| formula | symmetry | system | functional | remark | result | experiment |
|---|---|---|---|---|---|---|
| SnZnCu2Se4 | I-42m | +2% biaxial strain in the (110) plane | DFT (r2SCAN) | - | lowest q = 0 optical phonon frequency ν_opt (minus sign if imaginary) 61.10 1/cm | - |
| SnAgSb | F-43m | +1.5% uniaxial strain along [001] | DFT (LDA) | - | strain energy per atom 0.563 meV atom⁻¹; uniaxial stress (+ tensile, − compressive) 0.711 GPa | - |
| Hf2RuN3 | I4/mmm | - | DFT (PBEsol) | - | resistivity–mean free path product in the basal plane 8.816 10⁻¹⁶ Ω m²; c-axis resistivity scaling figure of merit (ρ_0λ) 68.15 10⁻¹⁶ Ω m²; isotropic Poisson ratio (VRH) 0.348 | - |
| LiNbO3-type MgTiO3 | R3c | - | DFT (PBEsol) | - | volume per atom 10.2 Å³ per atom | MgTiO3 (R-3): volume = 10.25 Å³/atom (diffraction) |
| CaSiGeO5 | C2/c | - | DFT (PBEsol) | - | enthalpy of formation -2.60 eV atom⁻¹ | - |
| YLiTe2 | R-3m | - | PET-MAD-S 1.6 (machine-learned potential) | - | volume per atom 28.6 Å³ per atom | - |
| Al2PdFe | P4/mmm | - | DFT (LDA) | - | lowest q = 0 optical phonon frequency ν_opt (minus sign if imaginary) 149.9 1/cm | - |
| ZnMgPd4Ca4 | C2/m | - | DFT (PBEsol) | - | lowest q = 0 optical phonon frequency ν_opt (minus sign if imaginary) 73.75 1/cm | - |
| CuAu2Zn3 | P4/mmm | - | DFT (r2SCAN) | - | DOS near E_F (about ±0.2 eV) 0.228 states/eV per atom | - |
| RhBaGeSi2 | I4mm | - | SCAN+rVV10 | - | volume per atom 19.6 Å³ per atom | - |
| CaNaRb2F6 | Fm-3m | at 6 GPa | DFT (r2SCAN) | without LO-TO splitting | ω_max(Γ) 498 1/cm | - |
| wurtzite CdSe | P63mc | +2% biaxial strain in the (10-10) plane | HSEsol | - | theoretical E_g 1.32 eV | unstrained CdSe (P63mc): band gap = 1.7 eV (300 K) |
| ZnCaO2 | P4/mmm | - | r²SCAN+rVV10 | - | volume per atom 12.1 Å³ per atom | - |
| GaYCu2Se4 | I-42m | - | MACE-MPA-0+D3(BJ) (machine-learned potential) | - | enthalpy of formation -0.71 eV atom⁻¹ | - |
| CuAgSb | F-43m | -4.5% biaxial strain in the (001) plane | hybrid DFT (HSE06) | doubtful | strain energy per atom 17.00 meV atom⁻¹ | - |
| rock-salt InAs | Fm-3m | -3% uniaxial strain along [110] | DFT (LDA) | - | DOS near E_F (about ±0.2 eV) 0.559 states/eV per atom; average Fermi velocity 8.535 10⁵ m/s | - |
| Cu3AsTe4 | I-42m | - | DFT (r2SCAN) | - | unit-cell parameter a 5.983 Å; unit cell dimension c 11.84 Å; crystal density 6.077 g/cc; average nearest-neighbour interatomic distance 2.561 Å; shortest Cu nearest-neighbour distance 2.538 Å; maximum distance from Cu to its first-shell neighbors 2.562 Å | - |
| Ca4AsSe2Cl | I4/mmm | - | DFT (PBEsol) | - | single-crystal elastic constant C44 24.12 GPa; highest zone-center phonon frequency of the computed cell 217.7 1/cm; isotropic Poisson ratio (VRH) 0.225; polycrystalline longitudinal sound velocity 4.969 km/s; speed of sound (shear waves, polycrystal) 2.959 km/s; Θ_D (elastic) 332.8 K | - |
| Al3PtRhRu | Amm2 | - | AM05 | - | DOS near E_F (about ±0.2 eV) 0.221 states/eV per atom | - |
| BaAg2Ga | R-3m | - | hybrid DFT (HSE06) | - | DOS near E_F (about ±0.2 eV) 0.474 states/eV per atom; average Fermi velocity 6.508 10⁵ m/s; Hill shear modulus 16.81 GPa; Young's modulus (Voigt–Reuss–Hill average) 44.12 GPa; single-crystal elastic constant C11 82.65 GPa; single-crystal elastic constant C12 33.55 GPa | - |
| FeCaSrBaO5 | Imm2 | - | optB86b-vdW | doubtful | net magnetization 0.31 Bohr magnetons per atom | - |
| delafossite InAgO2 | - | -2.4% uniaxial strain along [1-100] | PET-OMat-S (machine-learned potential) | - | volume per atom 15.2 Å³ per atom | unstrained InAgO2 (R-3m): volume = 14.63 Å³/atom (diffraction) |
| cubic CsCdCl3 | Pm-3m | - | hybrid DFT (HSE06) | - | theoretical E_g 2.90 eV | CsCdCl3 (P63/mmc): optical gap = 4.75 eV (optical absorption) |
| Hg2GeSiSb4 | I-4 | - | r²SCAN+rVV10+SOC | - | volume per atom 30.2 Å³ per atom | - |